| Crystal | Symmetry | System | experiment | Functional | Remark | Result |
|---|---|---|---|---|---|---|
| ordered W₀.₅Mo₀.₅Se₂ | - | two-dimensional (2D) nanosheet, biaxial strain ε∥ = +1.2% | - | HSE06@PBE | doubtful: the step to a band edge, which was taken from another method's bands, may not hold here | electron affinity χ 3.4 eV |
| Co₆Mg₄O₁₃ | Fmm2, No. 42 | - | - | r2SCAN | - | net magnetization 0.0 Bohr magnetons per atom |
| PbCu₂O₂ | C2/c, No. 15 | biaxial ε∥ = -0.75%, (010) plane | unstrained PbCu2O2 (C2/c): band gap 1.7 eV (powder, optical measurement) | PBE | - | theoretical min. direct gap 0.831 eV |
| ordered W₀.₇₅Mo₀.₂₅O₃ | P4, No. 75 | biaxial ε∥ = -1.2%, (100) plane | - | AM05 | doubtful | orientationally averaged effective hole mass (harmonic average) 1.723 m0 |
| V₃Si₄As₂ | C222, No. 21 | - | - | r2SCAN | doubtful: it includes the strain energy of another functional's geometry | formation energy -0.3 eV per atom |
| Pb5STe4 | C2/m | - | - | PBEsol | - | avg. NN distance at the Pb site (4 neighbors) 3.140 Å |
| GeSi3O8 | C2 | -2% uniaxial strain along [001] | - | PBEsol | - | theoretical band gap 4.8 eV |
| CsCl-type HgCa | - | - | - | PBE | - | DOS near EF (about ±0.2 eV) 0.560 states/eV per atom; mean Fermi velocity ⟨vF⟩ 7.877 10⁵ m/s; free-carrier plasma energy averaged over all directions 6.389 eV; orientationally averaged ρλ figure of merit 10.57 10⁻¹⁶ Ω m² |
| GaAl3B2N6 | P3m1 | - | - | GW (G0W0@PBE) | - | theoretical min. direct gap 5.033 eV |
| GaY₃N₄ | R3̄m, No. 166 | - | - | PBE | without LO-TO splitting | ω_max(Γ) 570 cm⁻¹ |
| AgK₅S₃ | P6̄2m, No. 189 | biaxial ε∥ = +3%, (0001) plane | - | LDA | - | mean atomic volume 31 Å^3/atom |
| HfMg₂SiO₆ | Cc, No. 9 | - | - | r2SCAN | doubtful | orientationally averaged effective hole mass (harmonic average) 2.901 m0 |
| hexagonal molybdenum(IV) telluride | - | biaxial ε∥ = +1%, (0001) plane | unstrained MoTe2 (P63/mmc): smallest direct gap 1.06 eV (spectroscopic ellipsometry) | HSE06@PBE | - | theoretical min. direct gap 1.392 eV |
| RhHfGe | P6̄2m, No. 189 | biaxial ε∥ = +2%, (0001) plane | - | r2SCAN | doubtful | strain energy 7.768 meV atom⁻¹ |
| SnHfS₂Se₂ | C2, No. 5 | - | - | PBEsol | - | bulk modulus 12 GPa |
| CaSnO3 | Pm-3m | on the lattice of CaTiO3 | - | PBEsol | - | min. optical phonon freq. at Γ (imag. as negative) -106.9 cm⁻¹ |